DFT results

compound	space group	functional	atomic volume [Å³ per atom]	experimental value
pyrite-type rhodium diselenide	Pa3̄, no. 205	vdW-DF3-opt2	18	volume = 17.84 Å³/atom (diffraction)
L12 Mn3Ir	Pm-3m	r2SCAN meta-GGA	14	-
lithium trivanadate (LiV₃O₈)	P2₁/m, no. 11	HSEsol	11	volume = 11.48 Å³/atom (diffraction)
hexagonal tungsten monocarbide	-	PET-MAD (a learned potential that was trained on r2SCAN), at its own relaxed structure and not DFT's	11	volume = 10.38 Å³/atom (diffraction)
RuGa2	Fddd	r2SCAN+rVV10	14	-
cobalt triantimonide (CoSb₃)	Im3̄, no. 204	r2SCAN0	23	volume = 23.05 Å³/atom (diffraction)
NbCo3	P63mc	revTPSS	12	-
hexagonal lanthanum oxysulphide	-	DFT (PBE)	20	volume = 19.70 Å³/atom (diffraction)
WAl₄	Cm, no. 8	MACE-MPA-0 (a learned potential that was trained on PBE), at its own relaxed structure and not DFT's	16	-
gamma-germanium(IV) nitride	-	DFT-LDA	10	-
PbAlO(BO₃)	Pnma, no. 62	optB86b-vdW	12	volume = 11.33 Å³/atom (diffraction)
Na5Al3F14	P4/mnc	HSE06+D3	11	volume = 11.63 Å³/atom (diffraction)
potassium triborate (KB₃O₅)	P2₁/c, no. 14	r2SCAN+rVV10	12	-
Rb(H2SeO3)(HSeO3)	P212121	vdW-DF3-opt2	13	volume = 13.84 Å³/atom (diffraction)
inverse Heusler Fe₂CoGa	-	revTPSS	11	Fe2CoGa (Fm-3m): volume = 11.99 Å³/atom (diffraction)
YAG (Y3Al5O12)	Ia-3d	vdW-DF3-opt2	11	volume = 10.83 Å³/atom (diffraction)
ferroselite (iron diselenide)	-	HSEsol	16	volume = 16.61 Å³/atom (diffraction)
La4FeSb2Se10	Pbcm	HSE06 hybrid DFT	26	volume = 25.19 Å³/atom (293 K, diffraction)
B2 nickel titanium	Pm3̄m, no. 221	BLYP	14	TiNi (P21/m): volume = 13.64 Å³/atom (diffraction)
zinc blende boron monophosphide	-	DFT (PBE)	12	volume = 11.77 Å³/atom (diffraction)
full-Heusler Ni₂TiSn	-	rev-vdW-DF2	14	volume = 14.11 Å³/atom (diffraction)
MAX-phase Ti₂GeC	-	vdW-DF3-opt2	13	-
CABB double perovskite	-	MS2	36	-
ZrSeS	P3m1	DFT (PBEsol)	24	-
niobium(V) fluoride (NbF₅)	C2/m, no. 12	SCAN	14	volume = 14.72 Å³/atom (diffraction)
MnNi	P4/mmm	BEEF-vdW	12	volume = 11.89 Å³/atom (diffraction)
tetrapotassium hexaniobate (K₄Nb₆O₁₇)	Pna2₁, no. 33	optB88-vdW	16	volume = 15.55 Å³/atom (diffraction)
tetragonal trinickel phosphide	-	revPBE+D3	10	volume = 10.98 Å³/atom (diffraction)
Sr-åkermanite (Sr2MgSi2O7)	P-421m	revPBE+D3	14	volume = 13.81 Å³/atom (293 K, diffraction)
orthorhombic potassium tetrathioantimonate	-	optB86b-vdW	28	volume = 29.12 Å³/atom (diffraction)
YNiSi3	Cmmm	HSE06+D3	15	YNiSi3 (Amm2): volume = 16.59 Å³/atom (diffraction)
wurtzite-derived Zn₂PN₃	-	OFR2	10	-